DFT results

Formula  Symmetry  System  Theory  V/N [Å³/atom]  lab value
Ni3Zn3Sn2  Pmm2  -  MACE-MPA-0 (machine-learned potential)  14.9  -
LaB₆ (lanthanum hexaboride)  No. 221  -0.75% uniaxial deformation along [001]  DFT-PBEsol  10.0  unstrained LaB6 (Pm-3m): volume = 10.26 Å³/atom (diffraction)
YAgTi2O6  Pmn21  -  PW91  11.5  -
BiSbTe3  R3m  -  MACE-MPA-0+D3(BJ) (machine-learned potential)  32.7  -